compound  space group  case  theory  remark  result  experiment
(010) Ga3PSb2 surface  Imm2  film thickness 6.3 Å  PBE  -  ionization energy 4.82 eV  -
(10-10) manganese monoantimonide surface  P63/mmc  film thickness 6.9 Å  PBEsol  -  density of states within about 0.2 eV of the Fermi level 0.584 states/eV per atom; spin polarisation near the Fermi level 11.52 %; largest spin moment on one atom 3.266 μB  -
ordered Zr0.5Ti0.5Si2  Amm2  neutral titanium vacancy, 30 atoms per supercell  PBE  -  mean outward shift of the defect site's first shell of neighbours -0.093 Å; largest shift of a host atom 0.157 Å  -
(110) B1 zinc monoxide surface  -  film thickness 7.7 Å  BLYP+D3  -  surface energy 2.09 J/m2  -
ordered Bi2S0.5Se1.5Te  C2/m  ultrathin sheet, 1-layer  PBE+D3(BJ)  -  ionization energy 5.56 eV  -
(110) chalcopyrite CuBS2 surface  -  film thickness 7.0 Å  HSE06  -  calculated band gap 2.56 eV  CuBS2 (I-42d): optical gap 3.61 eV (at an unstated temperature, by diffuse reflectance, on a powder)
(110) L10 MnGa surface  P4/mmm  film thickness 9.6 Å  AM05  doubtful: it includes the strain energy of another functional's geometry  surface energy 1.83 J/m2  -
ordered HfS0.5Se1.5  Pm  ultrathin sheet, layer count 3  r2SCAN+D3(BJ)  -  hole mass (harmonic mean over directions) 0.211 m_e  -
SrAl4  I4/mmm  yttrium dopant on a strontium site, substituted fraction x = 1/5  PBEsol  -  substitution energy 0.17 eV  -
CdTiCl6  C2  sheet, 1 layer  LDA  -  calculated band gap 1.92 eV  -
WHfSe2Te2  P-6m2  Sb substituting for Te, 1 in 8  PET-MAD-S 1.6 (machine-learned potential)  doubtful: it includes the strain energy of another functional's geometry  substitution energy 1.44 eV  -
ordered Ba0.5Sr0.5HfO3  I-42m  -  PBEsol  -  calculated smallest direct gap 3.858 eV  -
GeSi2  C2/c  -  GLLB-SC  -  calculated smallest direct gap 0.870 eV  -
Ti2Nb2CN3  I4/mmm  P substituting for N (next to 2 Nb and 4 Ti), 1 in 12  LDA  -  density of states within about 0.4 eV of the Fermi level 0.423 states/eV per atom  -
(110) γ-lithium metaborate surface  -  film thickness 4.5 Å  PBEsol+D3  -  electron affinity 0.64 eV  -
VSnSe4  C2/m  ultrathin sheet, 1-layer  LDA  -  net moment 0.14 μB/atom  -
zinc-blende GaAs  F-43m  neutral Ga vacancy, 32-atom cell, Ga-rich  PBEsol  -  defect formation energy 3.37 eV  -
ordered Cd0.25Mg0.75O  Pm  neutral oxygen vacancy (site 3 of 4), relative to the pure elements, supercell of 32 atoms  LDA  doubtful: it includes the strain energy of another functional's geometry  defect formation energy 4.69 eV  -
(010) ordered Ta0.5Nb0.5P surface  Pc  film thickness 14.1 Å  PBE  -  ionization energy 4.09 eV  -
ordered Zr0.4Ti0.6N  R-3m  phosphorus dopant on a nitrogen site (site 3 of 3), 20% P doping  PBEsol  -  lattice constant a 3.132 Å; lattice constant c 40.18 Å; mean distance from the doped site to its 6 nearest neighbours 2.560 Å; change in volume per atom 10.31 %  -
AgCuAl2  P-6m2  -  SevenNet-0 (machine-learned potential)  -  bulk modulus 99 GPa  -
ordered HfSiSe0.5S0.5  P4mm  tellurium dopant on a sulfur site, substituted fraction x = 1/4  rSCAN  -  calculated gap between filled and empty levels 0.000 eV  -
3R-MoS2  R3m  -  rev-vdW-DF2  -  mean electron mass 0.67 m_e  MoS2 (P63/mmc): electron mass 0.85 m_e (approximate, electron-doped surface layer, density of order 1e13 cm-2, ARPES)
CuAlHfTiO6  R3  -  BLYP  -  calculated band gap 1.13 eV  -